| formula | symmetry | system | theory | result | experimental value |
|---|---|---|---|---|---|
| Nb5InC2 | Immm, orthorhombic | - | r²SCAN | formation energy -0.30 eV per atom | - |
| Cs2GeI4 | I4/mmm, tetragonal | - | r2SCAN+rVV10 | formation energy -1.17 eV per atom | - |
| half-Heusler YbPtSb | - | - | HSE06 | computed band gap 0.19 eV | - |
| Sc16In15AlO48 | R3 | - | r2SCANh | computed band gap with spin-orbit coupling 4.88 eV; density 5.61 g/cm³; energy above competing phases 46 meV/atom | - |
| alpha-Ta | - | spin polarisation off | r2SCAN+rVV10 | volume 17.9 Å³ per atom | Ta (Im-3m): volume = 18.06 Å³/atom (diffraction) |
| AlSbO3 | R3m, rhombohedral | (11-20) surface plane | LDA | surface energy 1.35 J/m² | - |
| Ir2BeSi | Fm-3m, cubic | - | r²SCAN | density 14.80 g/cm³; energy above competing phases 63 meV/atom; cohesive energy 6.36 eV/atom; states at Fermi level 0.27 per eV per atom | - |
| GaAl3Sb4 | P-43m, cubic | - | HSE06 | computed least direct gap 1.34 eV | - |